Calculated properties

Experiment gives ScB2 (P6/mmm) at ambient pressure a resistivity of 55 μΩ cm (293 K, approximate, read from a figure). AlB2-type scandium diboride (under 1.5 GPa pressure) was studied in DFT-PBEsol, where its phonon-limited resistivity at 300 K equals 7.6 μΩ cm.

Within DFT-PBEsol, Ru₂NbAl (space group No. 123) is found to have a phonon-limited resistivity at 300 K of 13.3 μΩ cm.

Experimentally, SnAu (P63/mmc) has a resistivity of 10 μΩ cm (nickel arsenide structure, 298 K, approximate). δ-SnAu was studied in DFT-PBEsol, where its phonon-limited resistivity at 300 K equals 11.0 μΩ cm.

Within DFT-PBEsol, TaWMo (space group I4mm) is found to have a phonon-limited resistivity at 300 K of 3.6 μΩ cm.

Experimentally, unstrained CoAl (Pm-3m) has a resistivity of 16.6 μΩ cm. B2 cobalt aluminide (space group No. 221) (+0.8% (001) biaxial strain) was studied in DFT-PBEsol, where its phonon-limited resistivity at 300 K equals 4.0 μΩ cm.

Within DFT-r2SCAN, AgCuTi₂ (space group No. 123) (remark: doubtful) is found to have a phonon-limited resistivity at 300 K of 32.0 μΩ cm.

When unstrained Ag (Fm-3m) is measured, the resistivity is 1.61 μΩ cm (298 K, high purity). Within DFT-PBEsol, Ag (space group Fm-3m) (+1.5% biaxial strain in the (001) plane, other dimensions held) is found to have a phonon-limited resistivity at 300 K of 1.9 μΩ cm.

Within DFT-PBEsol, PdHf₂ (space group No. 139) (+1% (001) biaxial strain, out-of-plane dimension fixed) is found to have a phonon-limited resistivity at 300 K of 16.5 μΩ cm.

In the lab, unstrained PdTe (NiAs-type hexagonal, P63/mmc) shows a resistivity of 61.7 μΩ cm (single crystal, 300 K, four-probe resistivity). kotulskite (PdTe) (space group P63/mmc) (-3.6% uniaxial strain along [0001], other dimensions held) was studied in DFT-PBEsol, where its phonon-limited resistivity at 300 K equals 18.8 μΩ cm.

CsCl-type LuAu was studied in DFT-PBEsol, where its phonon-limited resistivity at 300 K equals 18.6 μΩ cm.

Within DFT-PBEsol, MoHfN₂ (space group No. 187) (remark: doubtful) is found to have a phonon-limited resistivity at 300 K of 55.1 μΩ cm.

Experiment gives In2Au (Fm-3m) a resistivity of 6.3 μΩ cm (273 K). blue gold (In₂Au) was studied in DFT-PBEsol, where its phonon-limited resistivity at 300 K equals 7.7 μΩ cm.

When unstrained NiSi2 (Fm-3m) is measured, the resistivity is 50 μΩ cm (approximate value, silicide formed at 750 C). Within DFT-PBEsol, fluorite-type nickel disilicide (-1.5% strain applied along the [001] axis) is found to have a phonon-limited resistivity at 300 K of 11.1 μΩ cm.

Within DFT-PBEsol, Al₃NiRhIr (space group No. 99) is found to have a phonon-limited resistivity at 300 K of 11.8 μΩ cm.

Within DFT-PBEsol, L12 Pd₃Ti (space group No. 221) (-0.8% strain applied along the [001] axis) is found to have a phonon-limited resistivity at 300 K of 11.6 μΩ cm.

InAg₃ (space group No. 164) was studied in DFT-PBEsol, where its phonon-limited resistivity at 300 K equals 5.5 μΩ cm.

Measurements on unstrained TiH2 (Fm-3m) find a resistivity of 71 μΩ cm (polycrystal, 298 K, AC impedance at 10 Hz). δ-TiH2 (space group Fm-3m) (-4.5% biaxial strain in the (001) plane) was studied in DFT-r2SCAN, where its phonon-limited resistivity at 300 K equals 13.0 μΩ cm.

Experiment gives unstrained NiB (Cmcm) a resistivity of 50 μΩ cm (298 K). CrB-type nickel monoboride (-1.6% (100) biaxial strain) was studied in DFT-PBEsol, where its phonon-limited resistivity at 300 K equals 9.4 μΩ cm.

Mo₂CAl (space group No. 187) (lattice fixed to that of Mo₂CSi) was studied in DFT-PBEsol, where its phonon-limited resistivity at 300 K equals 27.2 μΩ cm.

Within DFT-PBEsol, Al₂Lu (space group No. 227) (lattice fixed to that of LaAl₂) is found to have a phonon-limited resistivity at 300 K of 32.0 μΩ cm.

Measurements on unstrained V2AlC (P63/mmc) find a resistivity of 25 μΩ cm (300 K). vanadium aluminum carbide (V₂AlC) (space group No. 194) (lattice fixed to that of Ti₂AlC) was studied in DFT-PBEsol, where its phonon-limited resistivity at 300 K equals 29.1 μΩ cm.

rock-salt lutetium monosulfide (space group No. 225) was studied in DFT-r2SCAN, where its phonon-limited resistivity at 300 K equals 27.4 μΩ cm.

NbHfC₂ (space group No. 141) was studied in DFT-PBEsol, where its phonon-limited resistivity at 300 K equals 21.3 μΩ cm.

Within DFT-PBEsol, Al₃RhCo (space group No. 156) is found to have a phonon-limited resistivity at 300 K of 19.3 μΩ cm.

Within DFT-PBEsol, WMoGe2Si2 (space group P4mm) is found to have a phonon-limited resistivity at 300 K of 18.4 μΩ cm.

Within DFT-PBEsol, Zr2Ni (space group I4/mcm) (+1.2% uniaxial strain along [100]) is found to have a phonon-limited resistivity at 300 K of 69.1 μΩ cm.

As measured, NbC (Fm-3m) has a resistivity of 50 μΩ cm (298 K, approximate value, very pure stoichiometric carbide). cubic niobium monocarbide was studied in DFT-PBEsol (remark: doubtful: the k-mesh, or the interpolation on it, may be too coarse), where its phonon-limited resistivity at 300 K equals 18.0 μΩ cm.

ordered Nb₀.₅Ta₀.₅Mo (space group No. 225) (lattice fixed to that of NbWMo₂) was studied in DFT-r2SCAN, where its phonon-limited resistivity at 300 K equals 4.1 μΩ cm.

Within DFT-PBEsol, ordered Hf₀.₅Zr₀.₅C (space group No. 123) (lattice fixed to that of HfTaC₂) is found to have a phonon-limited resistivity at 300 K of 10.9 μΩ cm.

As measured, PdTe2 (P-3m1) has a resistivity of 23 μΩ cm (single crystal, 295 K, electrical transport). 1T-palladium ditelluride was studied in DFT-PBEsol, where its phonon-limited resistivity at 300 K equals 17.9 μΩ cm.

When unstrained RuAl (Pm-3m) is measured, the resistivity is 14.3 μΩ cm (polycrystal, 300 K, van der Pauw). CsCl-type ruthenium aluminide (-2% (001) biaxial strain) was studied in DFT-PBEsol, where its phonon-limited resistivity at 300 K equals 6.4 μΩ cm.

In the lab, unstrained Ta (Im-3m) shows a resistivity of 13.5 μΩ cm (298 K). body-centered cubic tantalum metal (+1% (001) biaxial strain, out-of-plane dimension fixed) was studied in DFT-PBEsol, where its phonon-limited resistivity at 300 K equals 13.5 μΩ cm.